Computed values

DFT (PBEsol) predicts that Na4BrCl3 [Pm-3m] (+3% equibiaxial strain in (001)) has a V/N of 24.1 Å³/atom. PET-OMat-S (machine-learned potential) predicts that Sr2TiMnO6 [P4/mmm] (+1% uniaxial deformation along [100]) (remark: not the ground state) has a V/N of 12.0 Å³/atom. r2SCAN+D3(BJ) predicts that zinc blende indium arsenide (+2.4% equibiaxial strain in (111)) has a V/N of 29.0 Å³/atom. Experiment gives unstrained InAs (F-43m) a volume of 27.79 Å³/atom (diffraction). DFT (PBE) predicts that SnGe3 [Cm] has a V/N of 27.2 Å³/atom.